Simulation summary

## zinc-blende ZnS in F-43m, +3% uniaxial strain along [001]
DFT (PBEsol) results
calculated smallest direct gap: 1.997 eV
experimental value: unstrained ZnS (zinc-blende, F-43m): band gap = 3.67 eV (298 K, direct, optical absorption)

## MgO in Fm-3m, +3% shear strain between [001] and [110]
PBE+D3(BJ) results
calculated smallest direct gap: 4.609 eV
experimental value: unstrained MgO (Fm-3m): band gap = 7.83 eV

## cubic Li3Bi
GW (G₀W₀@PBE) results
calculated smallest direct gap: 1.663 eV

## ordered Ga0.5Al0.5Sb in No. 115
HSE06@PBE results
calculated smallest direct gap: 1.139 eV

## zinc-blende BAs, ε_biax = +2.4% in the (001) plane
PBE0@PBE results
calculated smallest direct gap: 4.293 eV
experimental value: unstrained BAs (F-43m): smallest direct gap = 4.12 eV (298 K, ellipsometry)

## B1 LiCl
GW (G₀W₀@LDA) results
calculated smallest direct gap: 9.062 eV
experimental value: band gap = 9.33 eV

## ScAl2N3 in P3m1
DFT (PBE) results
calculated smallest direct gap: 3.052 eV

## ScCuS2 in No. 156, -0.8% uniaxial strain parallel to [0001]
B3LYP results
calculated smallest direct gap: 2.833 eV
experimental value: unstrained ScCuS2 (P3m1): smallest direct gap = 2.3 eV (optical absorption)

## rock-salt BaS in Fm-3m
GW (G₀W₀@LDA) results
calculated smallest direct gap: 3.679 eV
experimental value: smallest direct gap = 3.94 eV (NaCl type, single crystal, 2 K, direct gap at X point)

## Ga2AlP3 in No. 119
DFT (PBEsol) results
calculated smallest direct gap: 1.664 eV

## GaB2P3 in P3m1
DFT (r2SCAN) results
calculated smallest direct gap: 1.486 eV

## KTaO3 in Pm-3m, -1% biaxial strain in the (001) plane
GW (G₀W₀@PBE) results
calculated smallest direct gap: 4.139 eV
experimental value: unstrained KTaO3 (Pm-3m): smallest direct gap = 4.35 eV (single crystal, spectroscopic ellipsometry)